Within BEEF-vdW, Sc3IrZn2 in I4/mmm, tetragonal is found to have a DOS within ~0.4 eV of E_F of 0.622 states/eV per atom.
Within DFT-r2SCAN, Sr2SiS4 in Ama2 is found to have a volume per atom of 25.4 Å3/atom.
Within DFT-PBEsol, Al2SiO in I-42d, tetragonal is found to have a ΔH_f of -0.90 eV/atom.
Within DFT-PBEsol, KGdTe4 in P4/nbm is found to have a net magnetic moment μ of 1.16 Bohr magnetons per atom.
Within EAM (force field), Fe2Co3 in P3m1 (-2% uniaxial strain along [0001]) is found to have a total energy per atom referenced to zero strain of 3.868 meV atom⁻¹ and a uniaxial stress (tension positive) of -5.530 GPa.
KAlSiO4 in I-4 (-1.5% biaxial strain in the (001) plane, other dimensions held) was studied in mBJ, where its median energy of optical excitations equals 16.85 eV.
Within DFT-PBEsol, Sr3Ga2Cu2O5Se2 in I4/mmm, tetragonal ([100] axis strained uniaxially by -0.5%) is found to have a volume per atom of 14.7 Å3/atom.
Within DFT (LDA), BaHOBr in P63mc, hexagonal (at the lattice parameters of SrHOBr) is found to have an orientationally averaged effective hole mass (harmonic average) of 2.482 mₑ.
chromium monoboride in Cmcm, orthorhombic was studied in DFT-PBEsol, where its volume per atom equals 8.1 Å3/atom. Measurements on CrB (Cmcm) find a volume of 8.55 Å³/atom (diffraction).
Re4Fe2PtCo3 in P4mm, tetragonal was studied in DFT-HSE06, where its net magnetic moment μ equals 1.18 Bohr magnetons per atom.
Within DFT-r2SCAN, Ba2HfSe4 in P21/m, monoclinic (remark: doubtful) is found to have an orientationally averaged effective hole mass (harmonic average) of 1.381 mₑ.
Ga2SiGeO6 in P31m, trigonal (under 3 GPa pressure) was studied in DFT-HSE06, where its calculated energy gap equals 4.87 eV.
KBiSTe in R3m, rhombohedral (ordered R3m structure with 50% unlike-atom pairs) was studied in DFT-r2SCAN, where its ΔH_f equals -0.80 eV/atom.
Within DFT-HSE06, α-PbO2 in Pbcn (at 2 GPa) is found to have a calculated energy gap of 0.27 eV. In the lab, PbO2 (β, P42/mnm) at ambient pressure shows an optical gap of 1.7 eV.
Within DFT-PBEsol, Ag2ZnSnSTe3 in Cm, monoclinic (under biaxial strain of -2% in the (001) plane) is found to have a unit-cell parameter a of 8.283 Å, a b of 8.497 Å, a cell parameter along the c axis of 7.633 Å, a mass density of 5.979 g/cm³, an average nearest-neighbour interatomic distance of 2.503 Å and a smallest first-neighbour distance of zinc of 2.338 Å.
Within DFT-PBEsol, Pt3CuGe6 in R-3m, rhombohedral is found to have a DOS within ~0.2 eV of E_F of 0.341 states/eV per atom.